SiC (P3m1), +3% biaxial strain in the (11-20) plane
functional: PBEsol
calculated smallest direct gap: 2.542 eV
measured: unstrained SiC (3C, F-43m): smallest direct gap 6.0 eV (298 K)

Ga$_3$AlN$_4$ (R3m, no. 160)
functional: PBEsol
calculated smallest direct gap: 2.105 eV
measured: Ga3AlN4 (alloy, P63mc): band gap 3.95 eV (film, 106 nm, 300 K, spectroscopic ellipsometry)